Calculated properties

| crystal | space group | case | method | remark | result | measured |
|---|---|---|---|---|---|---|
| ordered Sc0.5In0.5N(010) surface | C2/m | 8.2 Å film | GGA-PBE | - | surface energy per unit area 2.02 J/m^2 | - |
| chalcopyrite lithium indium telluride(110) surface | I-42d | 11.5 Å film | HSE06@PBE | - | ionisation energy 6.09 eV | - |
| PdInSn(11-20) surface | P3m1 | 8.6 Å film | revPBE | - | electron work function 3.95 eV | - |
| LaYO3 (lanthanum yttrium oxide) | P3m1 | (11-20) face, 3.8 Å film | GGA-PBE | - | electron affinity (EA) 1.58 eV | - |
| Sn3STe2(10-10) surface | P-3m1 | 3.7 Å film | GGA-PBEsol | - | average nearest-neighbor distance ⟨dNN⟩ 2.801 Å; distance between the top and bottom atomic planes of the slab 2.639 Å; shortest interatomic distance 2.706 Å | - |
| ordered Ga0.5Al0.5P(11-20) surface | P3m1 | 5.8 Å film | GGA-PBEsol | - | surface energy per unit area 0.90 J/m^2 | - |
| CsTiF3 | Pm-3m | neutral Cs vacancy, 40-atom cell, from the pure elements | GGA-PBEsol | - | formation energy 0.44 eV | - |
| rock-salt TiN | Fm-3m | (110) surface, 8.9 Å film | WC | - | N(E) within ~0.2 eV of EF 0.386 states/eV per atom | - |
| IrPtSi2 | P21/m | (010) surface, 5.3 Å film | GGA-PBEsol | - | electron work function 4.90 eV | - |
| orthorhombic Ag3Sn(100) surface | - | 9.5 Å film | WC | - | N(E) within ~0.2 eV of EF 0.270 states/eV per atom | - |
| Li2Cu2SeTe | P4mm | neutral Te on the Se site (TeSe), 24-atom cell, from the pure elements | GGA-PBEsol | - | formation energy 0.47 eV | - |
| rutile manganese difluoride | - | neutral H interstitial defect (H_i), 24-atom cell | PBE0 | doubtful: the cell's symmetry or starting geometry may have kept it from a lower structure | calculated max. energy gap near EF 4.119 eV; calculated energy separation between the highest filled and lowest empty states 0.000 eV; net μ_spin per cell 0.250 μ_B | undoped MnF2 (rutile, P42/mnm): band gap = 9.0 eV |
| CoPd | P-3m1 | - | DFT-LDA | - | N(E) within ~0.2 eV of EF 0.801 states/eV per atom; ⟨vF⟩ 3.986 10⁵ m/s; near-EF spin polarization -49.08 %; largest on-site spin moment 1.774 μ_B | CoPd (alloy, Fm-3m): ordered moment = 2 μB (for Co, neutron diffuse scattering) |
| SnZnSe2 | R3m | - | DFT-LDA | - | mean atomic volume 25.4 Å³/atom | - |
| rhombohedral indium sesquioxide(0001) surface | - | 9.7 Å film | GGA-PBE | - | calculated direct gap Eg,dir 1.500 eV | bulk In2O3 (Ia-3): band gap = 2.6 eV |
| HfSiTe | P4/nmm | Zr substituting for Hf, 12.5% Zr | r²SCAN+D3(BJ) | - | length of lattice vector a 3.642 Å; cell parameter along the c axis 9.890 Å; average bond length at the dopant site (8 nearest neighbors) 2.855 Å; relative change in mean atomic volume -0.080 % | - |
| Sr2TiFeO6 | P4/mmm | Pt on the Ti site (PtTi), 1 in 4 | r2SCAN meta-GGA | doubtful: it includes the strain energy of another functional's geometry | substitution energy 8.57 eV | - |
| antifluorite K2Se | Fm-3m | - | GGA-PBE | - | mean atomic volume 38.8 Å³/atom | volume = 37.69 Å³/atom (diffraction) |
| ordered Hf0.5Zr0.5N(11-20) surface | P-6m2 | 7.9 Å film | GGA-PBE | - | N(E) within ~0.2 eV of EF 0.533 states/eV per atom | - |
| Mo4S5Se3 | P3m1 | neutral Se vacancy (site 3 of 3), 36-atom cell, from the pure elements | PBE+D3(BJ) | - | formation energy 2.74 eV | - |
| ZnSiN2 (zinc silicon nitride) | P3m1 | (11-20) face, 6.1 Å film | MACE-MPA-0+D3(BJ) (machine-learned potential) | - | surface energy per unit area 1.45 J/m^2 | - |
| V2TaNbO8 | Pmm2 | - | r2SCAN meta-GGA | - | N(E) within ~0.4 eV of EF 0.169 states/eV per atom; near-EF spin polarization 85.25 %; largest on-site spin moment 1.689 μ_B | - |
| ordered Al0.375Ga0.625As | Cm | - | MACE-MPA-0 (machine-learned potential) | - | mean atomic volume 23.5 Å³/atom | - |
| TiOCl (titanium(III) oxychloride) | Pmmn | - | PBE+D3(BJ) | - | N(E) within ~0.2 eV of EF 0.504 states/eV per atom | - |